Simulation summary

With r2SCAN+U, we obtain for BaCrF5 (C2/c) a volume of 17 Å³ per atom.
With DFT-r2SCAN, we obtain for Ca2PdAl3 (P63/mmc) a bulk modulus of 73 GPa.
With DFT-r2SCAN, we obtain for NiPd14Ga (Amm2) a mean Bader basin volume (Ni) of 11.2 Å³, a mean Bader basin volume (Pd) of 15.2 Å³ and a mean Bader basin volume (Ga) of 11.6 Å³.
Calculations on NiCu3Au2 (Cmmm) with DFT-r2SCAN yield a states at the Fermi level per eV per atom of its element (Ni 3d) of 0.69, a states at the Fermi level per eV per atom of its element (Cu 3d) of 0.12 and a states at the Fermi level per eV per atom of its element (Au 5d) of 0.057.
Calculations on BiIn2IrO8 (Cmmm) with DFT-r2SCAN yield a hole mass (along b) of 4.3 m_e and a hole mass (along a) of 4.6 m_e.
With DFT-r2SCAN, we obtain for Mg9Ge5 (R-3) a nearest neighbours (Mg–Ge) of 2.69 Å.
Calculations on BiSb2 (Cm) with r2SCAN+rVV10 yield an elastic constant (C44) of 42.3 GPa, an elastic constant (C55) of 31.5 GPa, an elastic constant (C66) of 15.8 GPa, an elastic constant (C15) of 15.1 GPa, an elastic constant (C25) of -13.3 GPa and an elastic constant (C35) of 13.5 GPa.
With DFT-r2SCAN, we obtain for LaCrAl11 (C2/m) an electrons per atom (filled shells, La 5d) of 2.4, a band centre from the Fermi level (filled shells, La 5d) of -2.67 eV, an electrons per atom (filled shells, La 4f) of 0.2, a band centre from the Fermi level (filled shells, La 4f) of -1.33 eV, an electrons per atom (filled shells, Cr 3d) of 5.4 and a band centre from the Fermi level (filled shells, Cr 3d) of -1.99 eV.
Calculations on Rb3KAg2Sb2 (Pm) with r2SCAN+rVV10 yield a mean Bader charge (Rb) of 0.72 e, a mean Bader charge (K) of 0.75 e, a mean Bader charge (Ag) of -0.34 e and a mean Bader charge (Sb) of -1.12 e.
With r2SCAN+U, we obtain for Cs2LiV3F12 (R-3) a shear modulus of 25.4 GPa, a Young's modulus of 64.4 GPa, a Poisson ratio of 0.27, a density of 3.90 g/cm³, a hydrostatic bulk modulus of 45.1 GPa and a universal anisotropy index of 0.64.
With DFT-r2SCAN, we obtain for Tl2Zr3S6 (C2/m) a calculated band gap of 0.0 eV.
Calculations on C10H16O5 (P21) with r2SCAN+rVV10 yield an electron mass (at 2° from the normal to the bc plane) of 11 m_e and an electron mass (along b) of 13 m_e.
Calculations on Sr2MgPd4Ge3 (P-4m2) with DFT-r2SCAN yield an absorption of a small sphere in water (400 to 700 nm) of 33 μm²/μm³ and an absorption of a small sphere in water (700 to 1350 nm) of 6.2 μm²/μm³.
Calculations on RbPu(CO3)2 (C2/c) with DFT-r2SCAN yield a nearest neighbours (C–O) of 1.27 Å, a nearest neighbours (Pu–O) of 2.38 Å and a nearest neighbours (Rb–O) of 2.93 Å.
Calculations on MgW2Ir3 (P4/mmm) with DFT-r2SCAN yield a calculated band gap of 0.0 eV.
Calculations on Fe2F5·2H2O (C2/c) with r2SCAN+U yield a Curie Weiss temperature of -255 K. Measurements on Fe2F5(H2O)2 (Imma) find a Curie-Weiss temperature of -138 K (powder, Curie-Weiss fit 94-300 K, magnetic susceptibility).
Calculations on SrLa2YS4 (P2/m) with DFT-r2SCAN yield a daylight through a 10 nm film of 76 %, a width of hyperbolic range of 0.00 eV and a mean interband ε2 from 800 to 2500 nm of 6.5.
Calculations on TiTaSi (Fddd) with DFT-r2SCAN yield a field gradient Vzz (Ti) of 1.85 ×10²¹ V/m², a field gradient's asymmetry (Ti) of 0.18, a quadrupole coupling size (Ti) of 11.1 MHz, a highest NQR line (Ti) of 2.36 MHz, a field gradient Vzz (Ta) of 4.62 ×10²¹ V/m² and a field gradient's asymmetry (Ta) of 0.88.
With DFT-r2SCAN, we obtain for RhCu2Al4 (Cmmm) a volume of 14 Å³ per atom.
Calculations on SrF (Fddd) with DFT-r2SCAN yield a formation energy of -3.1 eV per atom.
With r2SCAN+rVV10, we obtain for pyrargyrite (Ag3SbS3) a shear modulus of 6.7 GPa, a Young's modulus of 19.0 GPa, a Poisson ratio of 0.41, a density of 5.86 g/cm³, a hydrostatic bulk modulus of 35.6 GPa and a universal anisotropy index of 3.1. Experimentally, Ag3SbS3 (R3c) has a density of 5.85 g/cm³ (pyrargyrite, 298 K).
With r2SCAN+rVV10, we obtain for C4H6N6O (Cc) a volume of 9 Å³ per atom. Experiment gives it a volume of 9.79 Å³/atom (296 K, diffraction).
With r2SCAN+rVV10, we obtain for C9H3FMn2O6 (C2/c) a nearest neighbours (H–C) of 1.08 Å, a nearest neighbours (C–O) of 1.24 Å, a nearest neighbours (C–C) of 1.39 Å, a nearest neighbours (Mn–O) of 2.03 Å and a nearest neighbours (Mn–F) of 2.13 Å.
With DFT-r2SCAN, we obtain for Y2ScCuAl3Ge2 (Amm2) a field gradient Vzz (Cu) of -1.65 ×10²¹ V/m², a field gradient's asymmetry (Cu) of 0.51, a quadrupole coupling size (Cu) of 8.79 MHz, a highest NQR line (Cu) of 4.59 MHz, a field gradient Vzz (Ge) of -8.95 ×10²¹ V/m² and a field gradient's asymmetry (Ge) of 0.26.